First-principles data

MS1 run on Se3 V2 [No. 163], with the lattice vectors of Cr2Se3 finished: magnetic moment = 0.80 Bohr magnetons per atom
PET-OMat-S (machine-learned potential) run on Co5 Ta1 [No. 12] finished: lowest q = 0 optical phonon frequency ν_opt (minus sign if imaginary) = 124.4 cm-1
MACE-MPA-0 (machine-learned potential) run on Gd1 Ge2 Mg4 Ni1 [No. 166] finished: Hill-averaged shear modulus GH = 24.13 GPa, Young's modulus (Voigt–Reuss–Hill average) = 62.84 GPa, C11 = 92.56 GPa, C12 = 40.48 GPa, C13 = 37.05 GPa, C33 = 68.01 GPa
DFT-r2SCAN run on Cd1 In2 O6 Si1 [No. 146], [0001] axis strained uniaxially by +3% finished: CBM effective mass = 0.22 mₑ
OFR2 run on Ru1 Se4 [No. 12], (001)-plane biaxial strain: -1.5% finished: near-Fermi-level density of states (DOS, window half-width ≈ 0.2 eV) = 0.310 states/eV per atom
DFT-HSE06 run on wurtzite GaAs [P63mc], +1.5% biaxial strain in the (11-20) plane finished: average volume per atom = 23.4 Å3/atom [experiment: unstrained GaAs (F-43m): volume 22.59 Å³/atom (diffraction)]
DFT-PBEsol run on Mg6 S1 Se2 Te3 [No. 6] finished: CBM effective mass = 0.20 mₑ
DFT-r2SCAN run on C2 Co1 Ir1 Ni4 Zn2 [No. 139] finished: K0 = 229 GPa
BEEF-vdW run on Co1 Ni3 Si4 V4 [No. 25], at 8 GPa finished: near-Fermi-level density of states (DOS, window half-width ≈ 0.4 eV) = 0.644 states/eV per atom
DFT-PBEsol run on Co1 Ga1 Ge1 [No. 129], (001)-plane biaxial strain: -1.2% finished: total energy per atom referenced to zero strain = 3.375 meV atom⁻¹, average in-plane normal stress (+ tensile, − compressive) = -3.093 GPa
r²SCAN+D3(BJ) run on bcc argon [No. 229] (remark: doubtful: two programs disagree under rVV10) finished: average volume per atom = 38.1 Å3/atom
HSE06+D3(BJ) run on In3Se4 [R-3m], at 4 GPa finished: average volume per atom = 22.5 Å3/atom
DFT-r2SCAN run on ordered Hg0.2Zn0.8Te [No. 160], [0001] axis strained uniaxially by +2% finished: average lateral strain = -0.477 %
DFT-PBEsol run on BaSrGe4O6 [Amm2] finished: average volume per atom = 17.0 Å3/atom
DFT-r2SCAN run on C6 Si5 Sn1 [No. 146], [0001] axis strained uniaxially by -3% finished: lattice parameter along the a axis = 5.484 Å, unit cell dimension c = 15.07 Å, crystal density = 4.205 g/cm3, average nearest-neighbor distance ⟨dNN⟩ = 1.885 Å, minimum first-shell distance around Si = 1.851 Å, maximum first-shell Si–neighbour separation r_max = 1.955 Å
rev-vdW-DF2 run on ReWTe4 [P-3m1] finished: E_form = 0.09 eV atom⁻¹